Computed values

Within DFT (r2SCAN), Os3AlSi2 (P4/mmm) is found to have a shear modulus of 126 GPa and a Young's modulus of 330 GPa.

La16CuSi11(100) (P-4) was studied in DFT (r2SCAN), where its surface energy equals 0.9 J/m2.

MgCdGe2As4(110) (I-4) was studied in r2SCAN+rVV10, where its surface energy equals 0.8 J/m2.

SmSF (P4/nmm) was studied in G0W0@r2SCAN (remark: 4f levels left out), where its least direct gap by G0W0 from r2SCAN equals 2.88 eV and its excess of the least direct gap over the band gap by G0W0 from r2SCAN equals 0.00 eV. In experiments on it, the band gap is 2.53 eV (optical absorption edge).

Within r2SCAN+rVV10, Tl2HgTe2 (Pbam) is found to have a calculated band gap of 0.1 eV.

Within r2SCAN+rVV10, Tm2PbTe(001) (I41/amd) is found to have a surface energy of 0.8 J/m2.

Within DFT (r2SCAN), ZnZr4N3(0001) (P63/mmc) is found to have a surface energy of 1.7 J/m2.

Within hybrid DFT (HSE06), Cu6Zn3As4S12 (P1) is found to have a calculated band gap of 1.7 eV.

The (11-1) face of VO2(M1) was studied in r2SCAN+U+rVV10, where its ionization energy equals 6.4 eV.

Within r2SCAN+rVV10, AuIn15Se16S8 (Cm) is found to have a volume of 32 Å³/atom.

Within DFT (r2SCAN), Sc3Os2Tl (P-3m1) is found to have a density of 10.95 g/cm³, an energy above competing phases of 106 meV/atom, a cohesive energy of 5.43 eV/atom and a states at Fermi level of 0.44 per eV per atom.

Mg8InAl15Ge8N32 (I-4) was studied in r2SCANh, where its net moment equals 0.0 μB/atom.

Within DFT (PBEsol), V3Cr4 (R3m) is found to have a bulk modulus of 245 GPa.

Within r2SCAN+rVV10, ordered Sc0.25Al0.75N (Cm) is found to have a net moment of 0.0 μB/atom.

Within DFT (r2SCAN), the (100) surface of NdCo9Si4 (I4/mcm) is found to have a work function of 3.8 eV.

Within DFT (r2SCAN), the (001) surface of Hf15VO32 (P1) is found to have a surface energy of 1.7 J/m2.